Compound	Space group	Theory	Remark	Net moment [μB per atom]	experimental value
fcc Pd	-	revTPSS	-	0.3	-
Na2IrO3	C2/m	vdW-DF-cx	-	0.2	-
spinel ZnCr2S4	Fd-3m, cubic	vdW-DF2	in its own antiferromagnetic order	0.0	saturation moment per atom = 0.8571 μB (single crystal, in a saturating field, 1.5 K, pulsed-field magnetisation)
CrCl2	Pnnm, orthorhombic	vdW-DF-cx	in its own antiferromagnetic order	0.0	-
cubic Laves phase ZrCr2	-	r²SCANh	-	0.0	-
Ce3Pd3Bi4	I-43d	BLYP	in its own antiferromagnetic order	0.0	-
pyrite-type MnSe2	-	r²SCAN+D3	D3 may have made this false; in its own antiferromagnetic order	0.0	MnSe2 (P-3m1): saturation moment per atom = 1.3 μB (monolayer, film, approximate, MBE-grown on GaSe-seeded GaAs)
Cu2CoSnS4	I-42m	HSE	in its own antiferromagnetic order	0.0	-
chalcopyrite MnGeAs2	-	GGA-PBEsol	in its own antiferromagnetic order	0.0	-
WAl4	Cm, monoclinic	optB88-vdW	-	0.0	-
A15 Cr3Ga	Pm-3n	LAK	in its own antiferromagnetic order	0.0	-
filled skutterudite CeRu4Sb12	-	GGA-PBE	in its own antiferromagnetic order	0.0	-
L12-ordered CoPt3	-	BLYP	in its own antiferromagnetic order	0.0	saturation moment per atom = 0.61 μB
rock-salt NiO	-	PBE+U	in its own antiferromagnetic order	0.0	-
EuIG (Eu3Fe5O12)	-	r²SCANh	-	0.7	saturation moment per atom = 0.139 μB (garnet, 0 K)
kagome-staircase Ni3V2O8	-	HSEsol	-	0.2	-